Simulation summary

When intermetallic HgLi₂AcBi₂ (space group P-3m1, trigonal) is calculated with r2SCAN, the D(E) averaged from about 0.2 eV below to about 0.2 eV above EF is 0.383 states/eV per atom.

When intermetallic Fe₃PdPtNi₇ (space group Pmmm, orthorhombic) is calculated with r2SCAN, the net spin moment is 1.29 μ_B/atom.

When intermetallic Cu₃Sn (space group I4/mmm, tetragonal) is calculated with HISS, the volume is 14.3 Å^3/atom. Experiment gives Cu3Sn (Cmcm) a volume of 14.28 Å³/atom (293 K, diffraction).

When B8 BaO (P = 4 GPa) is calculated with LDA, the calculated smallest valence-to-conduction band gap at the same k-point is 2.320 eV. In experiments on BaO (NaCl type, Fm-3m) at ambient pressure, the smallest direct gap is 3.98 eV (single crystal, 2 K, direct gap at X point).

When HfNbSn₂TaZr (space group Ama2, orthorhombic) is calculated with rev-vdW-DF2 (remark: doubtful: it includes the strain energy of another functional's geometry), the formation energy from the elements is -0.33 eV atom⁻¹.

When Mn2CoPd6 (space group Fmmm) is calculated with PBEsol, the calculated density is 10.73 g/cm3, the mean nearest-neighbor separation is 2.607 angstrom, the lattice parameter along the a axis is 3.832 angstrom, the b-axis lattice constant is 11.24 angstrom, the cell parameter along the c axis is 11.60 angstrom and the mean bond length between the Co site and its 12 nearest neighbours is 2.643 angstrom.

We ran r²SCAN+SOC on the potassium titanium tungsten nitride K₂TiWN₄ (space group I-4, tetragonal) and found that its volume is 17.4 Å^3/atom.

We ran PBEsol on the calcium cobalt copper boride CaCo₃CuB (space group P6/mmm, hexagonal) (biaxially strained by +1.5% in the (0001) plane, cell otherwise fixed) and found that its D(E) averaged from about 0.4 eV below to about 0.4 eV above EF is 1.129 states/eV per atom, its spin polarisation in the vicinity of the Fermi level is -62.60 %, its largest atomic spin magnetic moment is 0.898 μ_B, its strain-induced change in total energy is 4.827 meV/atom and its average in-plane stress (σxx + σyy)/2 (tensile > 0) is 4.070 GPa.